First-principles data

[PET-OMAD-S (machine-learned potential)] ordered InP0.5Sb0.5 in R3m: lowest optical-branch frequency at the BZ center (negative for an imaginary mode) = 41.40 cm^-1
[PBE0] Li2MnN2 in P-3m1: theoretical max. energy gap near EF = 2.719 eV, theoretical E_LUMO − E_HOMO = 2.719 eV, largest local magnetic moment (spin contribution) = 3.137 μB
[LDA] YSc5N6(100) slab in C2/m, 9.6 Å film: average nearest-neighbour interatomic distance = 2.089 angstrom, geometric slab thickness excluding atomic radii = 8.005 angstrom, smallest interatomic separation = 1.994 angstrom
[PBE+D3] GaAlO3(11-20) slab in R3c, 9.9 Å film: valence band maximum below the vacuum level = 7.01 eV
[PBEsol] Cu3Au-type HfIr3: length of lattice vector a = 3.921 angstrom, density ρ = 20.80 g/cm3, average nearest-neighbour interatomic distance = 2.772 angstrom, smallest interatomic separation = 2.772 angstrom; vs expt.: a = 3.933 Å
[PBEsol] GaAlNAs(11-20) slab in P3m1, 3.6 Å film: theoretical lowest direct band-gap energy E_dir = 2.242 eV
[LDA] ordered Sc0.5Al0.5N in P3m1, neutral point defect V_N (next to 3 Al and 1 Sc), 36-atom cell: cell spin magnetic moment = 1 μB, largest local magnetic moment (spin contribution) = 0.258 μB
[PET-OMat-S+D3(BJ) (machine-learned potential)] gamma-GaSe in R3m, isolated sheet, 4 layers: energy of cleavage = 0.32 J/m²
[PBE] ordered Ge0.25Sn0.25Si0.5O2 in Immm: atomic volume = 9.6 Å^3/atom
[PBEsol] HfNbTi2O8 in Cmm2: atomic volume = 11.2 Å^3/atom
[r2SCAN+rVV10] TiZrCN(110) slab in P4/mmm, 11.2 Å film (remark: doubtful: it includes the strain energy of another functional's geometry): γ_surf = 1.61 J/m²
[PBEsol] In2GaAl3N6 in Cm, Hg substituting for Al (site 3 of 3), 16.7% Hg (remark: doubtful): cell spin magnetic moment = 0.097 μB, largest local magnetic moment (spin contribution) = 0.020 μB